First-principles data

## W5Mo2C7 in P-6m2, Zr substituting for W (site 1 of 3), 20% Zr
r2SCAN results
density of states within about 0.4 eV of the Fermi level: 0.288 states/eV per atom

## scheelite lutetium vanadate, Ge at the O position, 1 in 16
PBEsol+U results
net spin moment of the cell: 2 μB

## LaPtCu<sub>4</sub> in No. 216, neutral Cu monovacancy, 24-atom cell, from the pure elements
HSE06 results
remark: doubtful: it includes the strain energy of another functional's geometry
defect formation energy: 0.6 eV

## NiRh<sub>3</sub>Ag<sub>2</sub>Cu<sub>6</sub> in No. 107
r2SCAN results
density of states within about 0.4 eV of the Fermi level: 0.794 states/eV per atom
spin polarisation near the Fermi level: -44.94 %
largest spin moment on one atom: 0.798 μB
energy of mixing from Rh2AgCu3 and Ni2AgCu3 in the P4/mmm structure: -0.244 meV/atom

## ordered Pt<sub>2</sub>AgSe<sub>1.5</sub>S<sub>1.5</sub> in No. 156
TPSS results
remark: doubtful: it includes the strain energy of another functional's geometry
energy of mixing from Pt2AgSe3 and Pt2AgS3 in the P-3m1 structure: 7.418 meV/atom

## Ba<sub>2</sub>NbMoO<sub>6</sub> in No. 225
PBEsol+DMFT results
largest lasting moment of a d shell in the paramagnet: 2.608 μB
largest instantaneous moment of a d shell: 2.821 μB

## Zr<sub>2</sub>Ti<sub>5</sub>NiSi<sub>8</sub> in No. 6
LDA results
density of states within about 0.4 eV of the Fermi level: 0.552 states/eV per atom

## HfRuPtSi<sub>2</sub> in No. 119, (100) facet, 7.9 Å film
HISS+SOC results
remark: doubtful: it includes the strain energy of another functional's geometry
surface energy: 2.5 J/m²

## AgZnGa in P3m1, (11-20) surface, 7.3 Å film
LDA results
calculated band gap: 0.0 eV

## ordered GeS<sub>0.5</sub>Se<sub>0.5</sub> in No. 14, nanosheet, 1 layer
HSE06 results
calculated band gap: 1.9 eV
measured: bulk GeS0.5Se0.5 (alloy, Pnma): band gap = 1.28 eV (optical absorption)

## ordered Si<sub>0.5</sub>Ge<sub>0.5</sub> in No. 115, Sb at the Ge position (next to 4 Si), 1 in 32
SOGGA results
remark: doubtful: it includes the strain energy of another functional's geometry
substitution energy: 0.8 eV

## ordered YAs<sub>0.5</sub>Sb<sub>0.5</sub> in No. 194, (11-20) facet, 6.2 Å film
r2SCAN results
surface energy: 1.2 J/m²

## Ca4Ta4SO13 in Pmm2, middle pair
vdW-DF3-opt2 results
remark: doubtful: it includes the strain energy of another functional's geometry
interaction energy of the pair (negative for attraction): -2.085 eV

## Ba<sub>2</sub>CaPt<sub>7</sub>Al<sub>2</sub> in No. 12, Cd at the Al position, 1 in 6
r2SCAN results
density of states within about 0.4 eV of the Fermi level: 0.383 states/eV per atom

## zinc-blende indium mononitride, Na at the In position, 1 in 16
mBEEF results
net spin moment of the cell: 2.074 μB
largest spin moment on one atom: 0.311 μB

## Ti<sub>3</sub>CrPt<sub>12</sub> in No. 123, Hf at the Ti position (site 2 of 2), 1 in 6
rMS-RPBEl results
density of states within about 0.4 eV of the Fermi level: 0.568 states/eV per atom
spin polarisation near the Fermi level: 33.83 %
net spin moment of the cell: 6.906 μB
largest spin moment on one atom: 3.327 μB

## Ta<sub>3</sub>Nb<sub>4</sub>C<sub>7</sub> in No. 166
PET-MAD-S 1.6 (machine-learned potential) results
shear modulus (Hill average): 130.3 GPa
Young's modulus (Hill average): 329.3 GPa
elastic constant C11: 398.9 GPa
elastic constant C12: 121.5 GPa
elastic constant C13: 176.3 GPa
elastic constant C33: 345.4 GPa

## Co<sub>2</sub>WSiGe in No. 63
WC results
volume: 13 Å³ per atom

## Y<sub>3</sub>Pt<sub>2</sub>Ni in No. 123, (101) facet, 13.0 Å film
HISS results
remark: doubtful: it includes the strain energy of another functional's geometry
surface energy: 1.4 J/m²

## Hf3Zr6N in Cmc21
optB88-vdW results
density of states within about 0.4 eV of the Fermi level: 0.847 states/eV per atom

## Zr<sub>4</sub>TiZn in No. 65, neutral antisite Ti on the Zn sublattice, 36-atom cell
PBEsol results
density of states within about 0.4 eV of the Fermi level: 1.272 states/eV per atom

## Y<sub>5</sub>AgSe<sub>2</sub>S<sub>2</sub> in No. 12
PET-MAD-S 1.6 (machine-learned potential) results
transverse speed of sound in a polycrystal: 2.497 km/s
elastic Debye temperature: 290.6 K

## Pb<sub>4</sub>SnSSe<sub>4</sub> in No. 87, (100) facet, 14.3 Å film
EV93 results
electron affinity: 3.3 eV

## TiRuP in P-62m, (10-10) surface, 16.1 Å film
r2SCAN results
work function: 3.9 eV

## Ba<sub>2</sub>CaMgGe<sub>2</sub> in No. 26
HSE06 results
energy of formation: -0.6 eV per atom

## MgHgZn<sub>4</sub>S<sub>6</sub> in No. 156, neutral antisite Mg on the Zn sublattice (site 1 of 4), 36-atom cell, from the pure elements
PBEsol results
defect formation energy: -1.2 eV

## Fe<sub>2</sub>Ni<sub>7</sub> in No. 162
HSE06 results
largest spin moment on one atom: 3.286 μB

## Ru<sub>2</sub>IrCo<sub>3</sub> in No. 38, In at the Ru position (site 1 of 2), 1 in 12
r²SCAN+rVV10 results
density of states within about 0.4 eV of the Fermi level: 1.118 states/eV per atom
spin polarisation near the Fermi level: 0.15 %
net spin moment of the cell: 34.47 μB
largest spin moment on one atom: 1.889 μB

## Ta<sub>3</sub>W<sub>2</sub>Mo<sub>3</sub> in No. 71, (100) facet, 8.0 Å film
BEEF-vdW results
work function: 4.3 eV

## Na<sub>2</sub>GaI<sub>3</sub> in No. 71, S at the I position (site 2 of 2), 1 in 27
PBE0 results
calculated widest gap near the Fermi level: 2.450 eV
net spin moment of the cell: 1 μB
largest spin moment on one atom: 0.157 μB

## Rh<sub>3</sub>Cu in No. 187, (11-20) facet, 6.7 Å film
PBEsol results
density of states within about 0.2 eV of the Fermi level: 1.770 states/eV per atom

## ordered Mg<sub>0.4</sub>Zn<sub>0.6</sub>S in No. 119
HISS results
calculated smallest direct gap: 4.195 eV